skutterudite CeFe4P12: theory against experiment

### Bulk modulus
| source | value | notes |
|---|---|---|
| vdW-DF2 | 115 GPa | calculated |
| PBE+U | 154 GPa | calculated |
| HSE06 | 162 GPa | calculated |
| HSE06+D3 | 181 GPa | calculated |
| PBE | 160 GPa | calculated |
| r2SCAN+D4 | 174 GPa | calculated |
| OFR2 | 166 GPa | calculated |
| r²SCAN | 169 GPa | calculated |
| BLYP | 129 GPa | calculated |
| optB86b-vdW | 164 GPa | calculated |
| B3LYP | 144 GPa | calculated |
| LDA | 186 GPa | calculated |
| PBEsol | 178 GPa | calculated |
| PBE+D3 | 175 GPa | calculated |
| measured | 162 GPa | filled skutterudite, high-pressure X-ray diffraction |

### Lattice constant a
| source | value | notes |
|---|---|---|
| PBE0 | 7.724 Å | calculated |
| optB88-vdW | 7.829 Å | calculated |
| BEEF-vdW | 7.799 Å | calculated |
| LDA | 7.67 Å | calculated |
| MS2 | 7.746 Å | calculated |
| PBE | 7.787 Å | calculated |
| HSE06+D3 | 7.622 Å | calculated |
| revPBE | 7.82 Å | calculated |
| r2SCANh | 7.739 Å | calculated |
| revPBE+D3 | 7.645 Å | calculated |
| PBE+D3 | 7.698 Å | calculated |
| rev-vdW-DF2 | 7.775 Å | calculated |
| PBEsol | 7.703 Å | calculated |
| r²SCAN | 7.757 Å | calculated |
| measured | 7.792 Å | filled skutterudite, X-ray diffraction |
| measured | 7.786 Å | filled skutterudite, cubic, single crystal, 150 K, synchrotron X-ray azimuthal scan of 002 reflection at 7161.2 eV |
| measured | 7.791 Å | single crystal, 300 K, synchrotron X-ray azimuthal scan |
| measured | 7.792 Å | filled skutterudite, cubic, single crystal, 297 K, X-ray azimuthal scan of 002 reflection |

### Electronic dielectric constant
| source | value | notes |
|---|---|---|
| r2SCAN shifted to the HSE06 gap | 17.4 | calculated |
| r²SCAN | 22.56 | calculated |
| measured | 32 | filled skutterudite, cubic, single crystal, infrared reflectance with Kramers-Kronig analysis |

### Band gap
| source | value | notes |
|---|---|---|
| TASK, on the r2SCAN structure | 0.56 eV | calculated |
| LDA | 0.44 eV | calculated |
| r2SCAN+U, with Ce⁴⁺ and U = 5 eV, on the r2SCAN structure | 0.32 eV | calculated |
| PBE | 0.45 eV | calculated |
| HSE06 with spin-orbit coupling, on the r2SCAN structure | 1.08 eV | calculated |
| AM05 | 0.45 eV | calculated |
| G0W0@r2SCAN, on the r2SCAN structure | 0.75 eV | calculated |
| vdW-DF3-opt2 | 0.46 eV | calculated |
| G0W0@r2SCAN, plus r2SCAN's shift by spin-orbit coupling, on the r2SCAN structure | 0.69 eV | calculated |
| PBEsol+DMFT at 600 K with a fixed double counting and no 4f levels on tetravalent Ce, paramagnetic, on the r2SCAN structure | 0.00 eV | calculated |
| PBE+D3 | 0.46 eV | calculated |
| PBEsol | 0.46 eV | calculated |
| r²SCAN | 0.55 eV | calculated |
| HSE06 | 1.16 eV | calculated |
| measured | 0.15 eV | optical spectroscopy |
| measured | 0.13 eV | filled skutterudite, single crystal, fit to activated behaviour |
| measured | 0.1 eV | filled skutterudite, NMR |